1. NbTi2O6 in P-3m1: GGA-PBE volume per atom 10 Å3/atom
2. B2 NiMn in Pm-3m: revPBE volume per atom 13 Å3/atom [measured: volume = 13.23 Å³/atom (diffraction)]
3. MgLaLuO4 in I4mm: GGA-PBE volume per atom 13 Å3/atom
4. Ho2YMn2Si3 in Cmcm: GGA-PBE volume per atom 19 Å3/atom
5. ordered W0.5Mo0.5Se1.75Te0.25 in P3m1: PBE+D3(BJ) volume per atom 20 Å3/atom
6. Mg2CdSnO4 in P4mm: GGA-PBE volume per atom 15 Å3/atom
7. SC16 GaAs in Pa-3: GFN1-xTB (tight binding) volume per atom 22 Å3/atom [measured: GaAs (F-43m): volume = 22.59 Å³/atom (diffraction)]
8. ScAuGe in P63mc: PET-MAD-S 1.6 (machine-learned potential) volume per atom 19 Å3/atom [measured: volume = 18.34 Å³/atom (diffraction)]